1. TlBiTe₂ (thallium bismuth telluride) [R-3m]: PBEsol theoretical minimum vertical gap between the valence and conduction bands 0.22 eV
2. MoCeO₄Cl [Pc]: MS2 unit-cell parameter a 9.569 angstrom, lattice parameter b 5.838 angstrom, unit-cell edge length c 7.866 angstrom, ∠(a, c) 90.05 degrees
3. CdTbCsSe₃ [Cmcm]: PBE0 V/N 32.4 Å³/atom [measured: volume = 31.23 Å³/atom (153 K, diffraction)]
4. Co₂Sr₂O₅ [Ima2]: optB88-vdW Co spin magnetic moment ms 2.45 μB, O spin magnetic moment ms 0.35 μB [measured: ordered moment = 3.12 μB (for Co, give or take 0.13, the larger of two, on the octahedral site, at 10 K, by neutron diffraction, on a powder)]
5. MgO [Fm-3m]: r2SCANh rigidity modulus μ of the isotropic aggregate 139 GPa, isotropic Young's modulus 328 GPa, Poisson's ratio (polycrystalline average) 0.181, elastic stiffness coefficient c11 320 GPa, elastic stiffness coefficient c12 96.7 GPa, elastic stiffness coefficient c13 96.7 GPa [measured: shear modulus = 131 GPa, Young's modulus = 310 GPa (ceramic, 298 K), Poisson's ratio = 0.18 (298 K), C11 = 294 GPa (cubic), C12 = 95.1 GPa (periclase, single crystal, 298 K)]
6. Tl₂Te (dithallium telluride) [C2/c]: r2SCAN unit-cell parameter a 16.060 angstrom, lattice parameter b 9.125 angstrom, unit-cell edge length c 31.855 angstrom, ∠(a, c) 99.75 degrees
7. dimorphite (tetraarsenic trisulfide): B3LYP (remark: it relaxed far from the starting structure) V/N 65.4 Å³/atom [measured: volume = 26.08 Å³/atom (diffraction)]
8. K₂WO₄ (dipotassium tungstate) [C2/m]: LAK enthalpy of formation -2.47 eV/atom [measured: formation enthalpy = -1580 kJ/mol (monoclinic)]